First-principles data

[WC] intermetallic PtCo2Ni [#123], on the lattice of FeCo2Ni: DOS near EF (about ±0.2 eV) = 1.006 states/eV per atom, average Fermi velocity = 3.489 10⁵ m/s, near-EF spin polarization = -52.28 %, largest single-site spin moment (m_max) = 1.711 μB
[TPSS] fcc scandium dihydride: DOS near EF (about ±0.2 eV) = 0.230 states/eV per atom, average Fermi velocity = 5.754 10⁵ m/s
[PBE] K4CuAgP2 [C2/m], +0.5% biaxial strain in the (100) plane: hole conductivity effective mass (directional harmonic mean) = 1.922 m_e
[r2SCAN] GeSi15 [#38], +1.5% biaxial strain in the (010) plane: a-axis lattice constant = 7.833 Å, unit cell dimension b = 7.661 Å, c-axis lattice parameter = 11.06 Å, crystal density = 2.472 g/cm^3, mean nearest-neighbour distance = 2.366 Å, minimum first-shell distance around Ge = 2.402 Å
[PET-MAD-S 1.6 (machine-learned potential)] rock-salt SrSe [Fm-3m], +3% biaxial strain in the (001) plane: E_strained − E_unstrained = 17.49 meV per atom, mean biaxial stress (tension positive) = 2.799 GPa
[PBE] GaB3As2Sb2 [P3m1], -0.8% uniaxial strain along [0001]: calculated band gap = 0.0 eV
[LDA] AuScBr4 (gold scandium bromide) [#12] (remark: doubtful): electron effective mass = 0.91 m_e
[AM05] ZrTe2, sheet: work function φ = 4.8 eV
[PBEsol] silica [#198]: volume per atom = 15 Å3/atom [expt.: volume 15.29 Å³/atom (diffraction)]
[SevenNet-0 (machine-learned potential)] ZrGe2SiO8 [#5], C2 order with 50% unlike pairs: ΔE relative to the C2 ordered structure (100% unlike pairs) = -6.592 meV per atom
[HSE06@PBE] HfSi2O6 [C222], -1% uniaxial strain along [010]: calculated band gap = 6.6 eV
[MEAM (force field)] intermetallic MnCoNi6 [#12], -0.5% biaxial strain in the (001) plane: volume per atom = 11 Å3/atom
[HSE06] TiSn4S8Se2 [#156]: calculated band gap = 0.8 eV
[HSE06] CdZnSeTe [#156], +1% biaxial strain in the (0001) plane: calculated lowest direct bandgap = 0.508 eV
[PBEsol] iron platinum [#166], spins alternating (0001) planes: DOS near EF (about ±0.4 eV) = 1.035 states/eV per atom, largest single-site spin moment (m_max) = 2.742 μB, energy relative to the ferromagnetically initialized state = -2.21 meV per Fe atom [expt.: FePt (CuAuI type, P4/mmm): ordered moment 2.8 μB (for Fe, 300 K, atomically ordered)]
[PBEsol] intermetallic W3Ag2 [#69], +2.4% biaxial strain in the (100) plane: DOS near EF (about ±0.2 eV) = 0.543 states/eV per atom, E_strained − E_unstrained = 13.33 meV per atom, mean biaxial stress (tension positive) = 5.596 GPa